Simulation summary

Mg3Al2P4 (C2/c); DD-PBE0; strong-absorption onset (α = 10 μm⁻¹) 3.356 eV; spectral reflectance at 589 nm 26.42 %; refractive index at 589 nm 3.115; extinction coefficient at 589 nm 0.000; refractive index at 193 nm 1.798; extinction coefficient at 193 nm 2.862
CuAg2RuO4 (No. 10); r²SCAN; magnetic moment 0.3 μ_B/atom
Mg3Cd3SSe5 (No. 8); HSE06; ρ_calc 4.286 g/cm3; nearest-neighbor distance averaged over all atoms 2.566 angstrom; a-axis lattice constant 22.07 angstrom; cell length b 4.256 angstrom; lattice constant c 6.904 angstrom; lattice parameter β (conventional cell) 90.01 deg
HfAg3F7 (No. 8), uniaxial strain ∥ [100]: +2.4%, transverse dimensions constant; HSE06; calculated bandgap 3.5 eV
LuI3O9 (No. 14); revPBE0; calculated Eg^dir 5.375 eV
PtLa4O8 (No. 65); HSE06; calculated Eg^dir 3.546 eV
Al8Y3Ca (No. 160); HSE06 (remark: doubtful: it includes the strain energy of another functional's geometry); enthalpy of formation -0.5 eV per atom
SrPdCu4 (P-6m2), +1.5% biaxial strain in the (0001) plane; HSE12s; calculated bandgap 0.0 eV
HgNb3Ta2 (No. 65); MACE-MPA-0 (machine-learned potential); polycrystalline shear modulus in the Voigt-Reuss-Hill approximation 44.40 GPa; VRH-averaged elastic modulus E 123.0 GPa; ν_VRH 0.385; longitudinal wave speed cL in a polycrystal 4.349 km/s; transverse acoustic velocity vT in polycrystalline form 1.881 km/s; θD from elastic constants 239.0 K
CrSeBr (C2/m), spins 120° spiral; r2SCAN+rVV10; magnetic moment 0.0 μ_B/atom
strontium zinc oxide (SrZnO2) (No. 166), under biaxial strain of +2% in the (10-10) plane; r2SCAN+D3(BJ); calculated bandgap 2.7 eV; vs measured: SrZnO2 (Pnma): band gap = 3.95 eV (nanostructure, optical absorption edge)
PS3F (Pc), +3.6% biaxial strain in the (100) plane; HSE06+D3; calculated Eg^dir 3.469 eV; hole effective mass (harmonic mean over directions) 1.448 m_e
GaScF6 (No. 148); PBEsol; polycrystalline shear modulus in the Voigt-Reuss-Hill approximation 30.39 GPa; VRH-averaged elastic modulus E 56.11 GPa; elastic stiffness coefficient c11 52.69 GPa; elastic stiffness coefficient c12 -28.57 GPa; elastic stiffness coefficient c13 13.59 GPa
InPd5Hf4 (No. 123); PBEsol (remark: without LO-TO splitting); top zone-centre optical mode 150 cm⁻¹
Hf2Ca2S3O3 (No. 42); HSE06; calculated Eg^dir 2.575 eV; hole effective mass (harmonic mean over directions) 0.714 m_e
HfCaNa2Te4 (No. 10); HSE06; a-axis lattice constant 7.612 angstrom; cell length b 4.304 angstrom; lattice constant c 7.860 angstrom; ρ_calc 5.248 g/cm3; nearest-neighbor distance averaged over all atoms 3.021 angstrom; lattice parameter β (conventional cell) 107.8 deg